Compound, Space group, System, Theory, Remark, Result, experimental value
rhombohedral NdRbS2, R-3m, -, PET-OMat-S (machine-learned potential), -, volume per atom 29.8 Å³ per atom, "volume 29.06 Å³/atom (293 K, diffraction)"
tetragonal CuRuPdHf, P4/mmm, "(2,2) superlattice", TM, -, DOS within ~0.4 eV of EF 0.477 states/eV per atom, -
trigonal Sn2GaAlBa2H2, P3m1, "(1,1) superlattice", PET-MAD-S 1.6 (machine-learned potential), -, volume per atom 24.2 Å³ per atom, -
tetragonal Al2MgS4, I-4, -, GGA-PBEsol, -, formation energy per atom -1.19 eV/atom, -
tetragonal Mn2Mo2VTaGe2, P-4m2, "(2,2) superlattice", r²SCAN, doubtful, DOS within ~0.4 eV of EF 0.512 states/eV per atom; electron spin polarization in an energy window around EF -80.60 %; maximum local spin moment 2.413 Bohr magnetons, -
cubic PtYbSb, F-43m, -, SevenNet-l3i5 (machine-learned potential), -, bulk modulus 83 GPa, -
TiTaCu, P4/nmm, -, GGA-PBEsol, -, volume per atom 15.1 Å³ per atom, -
orthorhombic Au2Li2SeS, Amm2, "(1,1) superlattice", GGA-PBEsol, -, formation energy per atom -0.59 eV/atom, -
La2Au8InAg, P-4m2, 1 + 1 superlattice, HSE, -, formation energy per atom -0.51 eV/atom, -
trigonal Ir2TeSeF2, P3m1, "(1,1) superlattice", rev-vdW-DF2, -, reciprocal of the direction-averaged inverse hole effective mass 0.525 m0, -
rhombohedral MgCN2, R-3m, -, GGA-PBEsol, -, volume per atom 10.8 Å³ per atom, -
tetragonal Fe2CoMn, P4/mmm, "(1,1) superlattice", PET-OMat-S (machine-learned potential), -, bulk modulus 196 GPa, -